Calculated properties

At the PET-OMat-S (machine-learned potential) level, monoclinic Cu2MgSiS4 (space group Pc, #7) shows an average volume per atom of 19.0 A^3/atom. Experiment gives Cu2MgSiS4 (Pmn21) a volume of 18.83 Å³/atom (293 K, diffraction).
According to r2SCAN, BaPtAu4 (space group Cmmm) (at 2 GPa) has an average volume per atom of 21.1 A^3/atom.